Calculated properties

DFT-PBEsol gives D019 MoIr3 (+3% uniaxial strain along [1-100]) a V/N of 14 Å3/atom. In the lab, unstrained MoIr3 (P63/mmc) shows a volume of 14.29 Å³/atom (diffraction).